First-principles data

At the HSE06 level, Ge1 Ni1 Ti1 (P-6m2, no. 187) shows a calculated band gap of 0.00 eV.

According to PBEsol, Cr1 N1 Zr2 (R-3m, no. 166) has an energy of formation of -0.63 eV/atom.

According to r²SCAN, Ba3 S9 Sr1 Ta2 (P-3m1, no. 164) has a calculated band gap of 0.95 eV.

At the r²SCAN-L level, Cu2 Mg1 Sc1 (Fm-3m, no. 225) shows a density of states within about 0.2 eV of the Fermi level of 0.666 states/eV per atom and a mean Fermi velocity of 5.041 10⁵ m/s.

At the r²SCAN level, Ba1 Mg3 Te4 (P4/mmm, no. 123) shows a mean electron mass of 0.22 m_e.

According to PET-OMAD-S (machine-learned potential), ordered Pt5Si0.5Ge0.5 (P-1, no. 2) (remark: doubtful: it relaxed to a cell whose proportions differ from the given one's by over 8%) has a bulk modulus of 238 GPa.

At the HSEsol level, Ta5W3 (Cmmm) shows a density of states within about 0.2 eV of the Fermi level of 0.795 states/eV per atom.

According to PBEsol, Al3 Ni1 Pd1 Pt1 Zr3 (P-6, no. 174) has a density of states within about 0.2 eV of the Fermi level of 0.386 states/eV per atom, a shear modulus (Hill average) of 70.27 GPa, a Young's modulus (Hill average) of 183.1 GPa, an elastic constant C11 of 246.6 GPa, an elastic constant C12 of 89.04 GPa and an elastic constant C13 of 132.9 GPa.

At the LDA level, ordered InAs0.6Sb0.4 (Imm2, no. 44) (remark: doubtful: it includes the strain energy of another functional's geometry) shows an energy of formation of -0.14 eV/atom.

According to PBEsol, Al1 Cu2 Pt1 (P4/mmm, no. 123) has an elastic Debye temperature of 344.8 K.

According to HSE06, K1 Pr1 S2 (R-3m, no. 166) has a largest spin moment on one atom of 1.975 μB.

According to HSE06, RbKP2F8 (C2) (on the lattice of RbKAs2F8) has a calculated smallest direct gap of 6.410 eV.

According to HSE06, Mg2 Pd1 (P-3m1, no. 164) (remark: doubtful: it includes the strain energy of another functional's geometry) has an energy of formation of -0.59 eV/atom.

According to TM, In1 Lu1 Zn2 (Fm-3m, no. 225) has an energy of formation of -0.24 eV/atom.

According to DD-RSH-CAM, La1 O6 Pb1 Sb1 (P312, no. 149) (+1% biaxial strain in the (11-20) plane) has a calculated smallest direct gap of 5.048 eV.

At the r²SCAN level, Al2InGa2As5 (Cm) (-1.2% biaxial strain in the (010) plane) (remark: without LO-TO splitting) shows a top optical phonon of 369 cm-1.

According to PBEsol, Ge1 Ir1 Pd3 Si3 (R3, no. 146) has an energy of formation of -0.46 eV/atom.

At the PBEsol+U level, S5 Se1 Zn6 (Pmm2, no. 25) shows a volume of 18.9 Å³/atom.

At the r²SCAN level, As1 B5 N3 P1 (Imm2, no. 44) shows a lattice constant a of 2.865 Å, a lattice constant b of 2.877 Å, a lattice constant c of 20.23 Å, a density of 4.022 g/cm³, a mean distance to the nearest neighbour of 1.730 Å and a shortest distance from B to its first shell of neighbours of 1.661 Å.

According to r²SCAN, K2 Li2 S4 Ti1 (C222, no. 21) (remark: without LO-TO splitting) has a top optical phonon of 508 cm-1.

According to PBEsol, Bi1 Cd1 Li1 (F-43m, no. 216) has an energy of formation of -0.26 eV/atom.

At the GFN1-xTB (tight binding) level, Ge1 Si2 (Imma, no. 74) (-1% biaxial strain in the (001) plane) shows a calculated smallest direct gap of 0.694 eV.

According to LDA, AsTe2 (C2/m) (+3% shear strain between [001] and [010]) has a calculated band gap of 0.00 eV.

According to HSE06, Ba2 Cs1 O5 Ta1 (Immm, no. 71) (on the lattice of RbBa2TaO5) has a calculated smallest direct gap of 4.711 eV.

At the r²SCAN level, Al4PAs3 (Amm2) shows a lattice constant a of 3.977 Å, a lattice constant b of 7.955 Å, a lattice constant c of 11.25 Å, a density of 3.394 g/cm³, a mean distance to the nearest neighbour of 2.416 Å and a shortest distance from As to its first shell of neighbours of 2.437 Å.

At the MACE-MPA-0 (machine-learned potential) level, Al1 B3 N3 Sb1 (R3m, no. 160) (on the lattice of AlB3N3As) (remark: without LO-TO splitting) shows a top optical phonon of 1265 cm-1.

At the PET-OMat-S (machine-learned potential) level, half-Heusler TiPtGe shows a volume of 17.9 Å³/atom.

According to HSE06, Si3C (R3m) (at 10 GPa) has a calculated band gap of 0.00 eV.

At the PET-OMat-S (machine-learned potential) level, Cs2 F1 I3 V1 (Immm, no. 71) (+3% uniaxial strain along [010]) shows a lowest optical phonon at the zone centre (negative if imaginary) of -34.85 cm⁻¹.

According to PBEsol, ordered GaAs0.25Sb0.75 (P3m1, no. 156) has an energy of formation of -0.14 eV/atom.

At the rev-vdW-DF2 level, Nb1 Si1 (Pnma, no. 62) shows a density of states within about 0.2 eV of the Fermi level of 0.563 states/eV per atom.

In the lab, Ba2GeS4 (Pnma) shows a volume of 26.92 Å³/atom (diffraction). At the PBEsol level, Ba2GeS4 (Ama2) shows a volume of 28.0 Å³/atom.